Computed values

[HSE06 hybrid DFT] HfTiO4 (I-4m2): calculated Eg = 3.82 eV [observed: HfTiO4 (orthorhombic, Pbcn): optical gap = 3.42 eV (nanostructure, nanocrystalline sputtered film, allowed indirect transition, optical transmission)]
[DFT (PBE)] BaCaGa4P4 (P-3m1), neutral Ca interstitial, 30-atom cell: largest displacement of a host atom = 0.284 Å
[DFT (PBEsol)] chalcopyrite silver aluminum ditelluride: elastic stiffness constant C44 = 23.78 GPa, Poisson's ratio (Voigt–Reuss–Hill average) = 0.343, isotropic aggregate VP = 3.686 km/s, S-wave velocity of the polycrystalline material = 1.802 km/s, Debye temperature (elastic) = 194.1 K
[DFT (PBE)] tetragonal titanium(II) hydride: mean atomic volume = 7.2 A^3/atom [observed: volume = 7.25 Å³/atom (diffraction)]